GW (G0W0@r2SCAN) predicts that Ag1 Ga1 Se4 Sn1 [I-4] (start: r²SCAN) has a computed bandgap energy of 2.01 eV. Measurements on Ag1 Ga1 Se4 Sn1 (tetragonal) find a band gap of 1.7 eV. r2SCAN meta-GGA gives Ba4 Bi3 O12 Sr1 [Im-3m] a computed bandgap energy of 0.00 eV. r2SCAN+rVV10 gives α-Ga2O3 a computed bandgap energy of 3.59 eV. Experimentally, it has a band gap of 5.1 eV (α, corundum). r2SCAN+rVV10 gives CsGdCdTe3 [Cmcm] a computed bandgap energy of 1.82 eV. r2SCAN+rVV10 predicts that Ba1 In4 Se7 [Pmn21] has a computed bandgap energy of 1.64 eV. DD-r2SCANH with spin-orbit coupling gives P2Te2O9 [Cc] a computed bandgap energy of 6.20 eV. In the lab, P2Te2O9 (Cc) shows a band gap of 4.3 eV. HSE06 hybrid DFT predicts that KAg2TaSe4 [Ama2] has a computed bandgap energy of 2.43 eV. an optimally tuned hybrid with spin-orbit coupling predicts that O8 Pb3 Sr2 [C2/m] has a computed bandgap energy of 2.94 eV. r2SCAN meta-GGA gives S4 Sn1 Zn2 [I-4] a computed bandgap energy of 1.91 eV. r2SCAN meta-GGA predicts that Co3 Fe3 Si2 [R3m] has a computed bandgap energy of 0.00 eV. HSE06 hybrid DFT predicts that Al2 S5 Sn2 [Pna21] has a computed bandgap energy of 2.39 eV. HSE06 hybrid DFT predicts that anti-Ruddlesden–Popper Ca4As2O [I4/mmm] has a computed bandgap energy of 1.93 eV.